crystal, space group, theory, remark, result, measured
Ag2CuRu, P4mm, r²SCAN, -, "Drude plasma energy (along c) 4.335 eV; resistivity times mean free path, ρλ (mean over directions) 7.443 10⁻¹⁶ Ω m²; resistivity times mean free path, ρλ (in the basal plane) 5.988 10⁻¹⁶ Ω m²; resistivity times mean free path, ρλ (along c) 14.47 10⁻¹⁶ Ω m²; Poisson's ratio (Hill average) 0.372; longitudinal speed of sound in a polycrystal 4.440 km/s", -
Al2Ti, Cmcm, LAK, -, volume 16 Å³/atom, Al2Ti (Cmmm): volume 16.09 Å³/atom (diffraction)
Cd2CsNa2O4Rb, Cm, GGA-PBEsol, doubtful, hole mass (harmonic mean over directions) 2.413 m_e, -
Mg4P2RbSb, P4/mmm, PET-OMat-S (machine-learned potential), -, volume 27 Å³/atom, -